Calculated properties

crystal & symmetry & case & functional & remark & result & measured \\
\hline
IrPdGe & P4/nmm & - & PBE & - & unit cell dimension a 3.901 Å; lattice constant c 6.334 Å; ρ 12.79 g/cm^3; nearest-neighbor distance averaged over all atoms 2.445 Å & - \\
YTaBr$_2$Cl$_6$ & P1 & [001] axis strained uniaxially by +1% & LDA & - & electron effective mass m* 2.04 m₀ & - \\
La2GaInO6 & P4/mmm & - & LDA & without LO-TO splitting & maximum zone-center phonon frequency (no LO-TO splitting) 843 cm⁻¹ & - \\
Fe$_7$Co$_4$Ni$_3$ & P4/mmm & [001] axis strained uniaxially by -1% & PBE & - & mean ε$_{trans}$ 0.500 % & - \\
2H-WS2 & P63/mmc & -2.25% uniaxial strain along [11-20] & r2SCAN+D3(BJ) & - & mean atomic volume 17.7 A^3/atom & unstrained WS2 (P63/mmc): volume 17.68 Å³/atom (diffraction) \\
Bi$_2$RuFeO$_6$ & R3 & +3% biaxial (0001) strain at constant perpendicular cell length & PBEsol & - & maximum local spin moment 3.647 μ_B; E$_{strained}$ − E$_{unstrained}$ 24.38 meV/atom; average in-plane normal stress (+ tensile, − compressive) 10.23 GPa & - \\
Al$_3$N$_2$P & P3m1 & keeping the Ga$_3$N$_2$P lattice & PBEsol & doubtful & Drude plasma energy ħω_p averaged over directions 2.111 eV; bare c-axis plasma frequency ω$_p$,c 1.762 eV; c-axis resistivity–mean free path product 87.74 10⁻¹⁶ Ω m² & - \\
InGaN2 & P3m1 & -1% uniaxial strain along [0001] & GFN1-xTB (tight binding) & - & E$_{strained}$ − E$_{unstrained}$ 0.685 meV/atom; σ (uniaxial, tension positive) -1.442 GPa & - \\